Calculated properties

When RuCuZn (space group P4/nmm) is calculated with PET-MAD-S 1.6 (machine-learned potential) (remark: without LO-TO splitting), the highest zone-center phonon is 261 cm⁻¹.
When hcp ruthenium metal (space group P63/mmc, hexagonal) (+3% axial strain along [0001] at fixed cross-section) is calculated with LDA (remark: without LO-TO splitting), the highest zone-center phonon is 223 cm⁻¹.
We ran LDA on rhombohedral Mg3Zr2 (space group R-3m, rhombohedral) ((0001) biaxial strain, ε = +3%) (remark: without LO-TO splitting) and found that its highest zone-center phonon is 252 cm⁻¹.
We ran PET-OMat-S (machine-learned potential) on tetragonal Ag4IClBr2 (space group I-4, tetragonal) (remark: without LO-TO splitting) and found that its highest zone-center phonon is 157 cm⁻¹.
We ran r²SCAN on rhombohedral KNaPb2Br6 (space group R3, rhombohedral) (uniaxial strain ∥ [1-100]: +2.4%) (remark: without LO-TO splitting) and found that its highest zone-center phonon is 145 cm⁻¹.
We ran EAM (force field) on orthorhombic Ta2FeCoPt4 (space group Cmmm, orthorhombic) (remark: without LO-TO splitting) and found that its highest zone-center phonon is 222 cm⁻¹.
We ran HSE06+D3(BJ) on rhombohedral HfSn2S6 (space group R-3, rhombohedral) (at 1 GPa) (remark: without LO-TO splitting) and found that its highest zone-center phonon is 348 cm⁻¹.
When tetragonal LaIrGa3 (space group I4mm, tetragonal) (using the LaNiGa3 cell parameters) is calculated with PBEsol (remark: without LO-TO splitting), the highest zone-center phonon is 265 cm⁻¹.
We ran HSE06 on hexagonal BaPt3Ni2 (space group P6/mmm, hexagonal) (remark: without LO-TO splitting) and found that its highest zone-center phonon is 257 cm⁻¹.
When orthorhombic W3V (space group Cmmm, orthorhombic) is calculated with HISS (remark: without LO-TO splitting), the highest zone-center phonon is 282 cm⁻¹.
When tetragonal MoPtAl2 (space group P4/mmm, tetragonal) is calculated with PBEsol (remark: doubtful: differences from other cells or methods may come from unequal k-meshes, smearings or other settings; without LO-TO splitting), the highest zone-center phonon is 364 cm⁻¹.
We ran PBEsol on rhombohedral BaCaS2 (space group R-3m, rhombohedral) (remark: without LO-TO splitting) and found that its highest zone-center phonon is 245 cm⁻¹.
When tetragonal MnBeZn2O4 (space group I-42m, tetragonal) (uniaxial strain ∥ [110]: -0.8%) is calculated with HSE06 (remark: without LO-TO splitting), the highest zone-center phonon is 663 cm⁻¹.
We ran PET-MAD-S 1.6 (machine-learned potential) on SnGeSi4 (space group P3m1) (-0.8% uniaxial strain along [0001]) (remark: without LO-TO splitting) and found that its highest zone-center phonon is 502 cm⁻¹.
When CoSi (space group Pnma) (+1.2% biaxial strain in the (001) plane) is calculated with PBEsol (remark: without LO-TO splitting), the highest zone-center phonon is 445 cm⁻¹. In the lab, unstrained CoSi (B20 cubic, P213) shows a highest zone-centre phonon of 423.4 cm⁻¹ (single crystal, 40 K, inelastic neutron scattering).
When monoclinic iron(II) pyrophosphate (Fe2P2O7) (space group C2/m, monoclinic) is calculated with MACE-MPA-0 (machine-learned potential) (remark: doubtful: it relaxed to a cell whose proportions differ from the given one's by over 8%; without LO-TO splitting), the highest zone-center phonon is 1041 cm⁻¹.
We ran HSE06 on cubic SrCaAuAs (space group F-43m, cubic) (remark: without LO-TO splitting) and found that its highest zone-center phonon is 158 cm⁻¹.
We ran r²SCAN on orthorhombic Mg2HgZnTe4 (space group Pmm2, orthorhombic) (+1.6% biaxial strain in (100), no Poisson relaxation) (remark: without LO-TO splitting) and found that its highest zone-center phonon is 252 cm⁻¹.
We ran PBEsol on Y2O2Te (space group I4/mmm) (at 5 GPa) (remark: without LO-TO splitting) and found that its highest zone-center phonon is 544 cm⁻¹.
We ran HSE06 on orthorhombic WNi2 (space group Immm, orthorhombic) (+2% biaxial strain in (001), no Poisson relaxation) (remark: without LO-TO splitting) and found that its highest zone-center phonon is 261 cm⁻¹.
We ran PET-MAD-S 1.6 (machine-learned potential) on tetragonal CsLiHgTe2 (space group I-4m2, tetragonal) (remark: without LO-TO splitting) and found that its highest zone-center phonon is 256 cm⁻¹.
We ran WC on hexagonal BaPtSn (space group P-6m2, hexagonal) (remark: without LO-TO splitting) and found that its highest zone-center phonon is 175 cm⁻¹.
When cubic BaSrCrTaO6 (space group F-43m, cubic) (at 2 GPa) is calculated with HSE06 (remark: not the ground state; without LO-TO splitting), the highest zone-center phonon is 860 cm⁻¹.
When rhombohedral lithium azide (LiN3) (space group R-3m, rhombohedral) is calculated with PET-OMat-S (machine-learned potential) (remark: without LO-TO splitting), the highest zone-center phonon is 2266 cm⁻¹. Measurements on LiN3 (C2/m) find a highest zone-centre phonon of 2092 cm⁻¹ (infrared-active asymmetric azide stretch).
We ran PET-OMAD-S+D3(BJ) (machine-learned potential) on rhombohedral AgTaCl6 (space group R-3, rhombohedral) (remark: without LO-TO splitting) and found that its highest zone-center phonon is 374 cm⁻¹.
We ran PBEsol on trigonal Pt3CuAl2 (space group P3m1, trigonal) (remark: without LO-TO splitting) and found that its highest zone-center phonon is 393 cm⁻¹.
We ran LDA on α-VIr (remark: without LO-TO splitting) and found that its highest zone-center phonon is 342 cm⁻¹.
We ran r²SCAN on YPtAuAg (space group I-4m2) (-0.5% uniaxial strain along [001]) (remark: without LO-TO splitting) and found that its highest zone-center phonon is 184 cm⁻¹.
When tetragonal ScZrCoZn (space group P4mm, tetragonal) (shear strain of +1.5% between the [001] and [100] directions) is calculated with PET-OMat-S (machine-learned potential) (remark: without LO-TO splitting), the highest zone-center phonon is 235 cm⁻¹.
When hexagonal zirconium(II) oxide is calculated with optPBE-vdW (remark: without LO-TO splitting), the highest zone-center phonon is 511 cm⁻¹.
When cubic MnSn4 (space group Im-3m, cubic) is calculated with r²SCAN (remark: without LO-TO splitting), the highest zone-center phonon is 225 cm⁻¹.
When rhombohedral Pb3Sn2S3Se2 (space group R3m, rhombohedral) (at 2 GPa) is calculated with r²SCAN (remark: without LO-TO splitting), the highest zone-center phonon is 237 cm⁻¹.